CuAu-ordered copper aluminum diselenide, -0.8% uniaxial strain along [110] by r2SCAN+D3(BJ) => cell volume per atom 21.1 A^3/atom; vs experimental value: unstrained CuAlSe2 (I-42d): volume = 21.54 Å³/atom (diffraction)
Ba3 Cd2 Sb4 (C2/m) by r2SCAN => cell volume per atom 35.5 A^3/atom; vs experimental value: volume = 34.31 Å³/atom (120 K, diffraction)
Al3 Rh2 Ti1 (P4/mmm) by PBEsol => cell volume per atom 14.1 A^3/atom
B1 In2 La1 Pt2 (P4/mmm) by r2SCAN => cell volume per atom 19.7 A^3/atom
ZrAuZn4 (P6/mmm), +1.6% biaxial strain in the (11-20) plane by PET-MAD-S 1.6 (machine-learned potential) => cell volume per atom 16.1 A^3/atom
N3 Ti1 V1 Zr1 (P312) by r2SCAN => cell volume per atom 10.5 A^3/atom
Mn1 Os2 Sc2 Sn1 (P-3m1) by r2SCAN+rVV10 => cell volume per atom 16.7 A^3/atom
As1 Ba2 Cl1 (P4/mmm) by r2SCAN => cell volume per atom 36.0 A^3/atom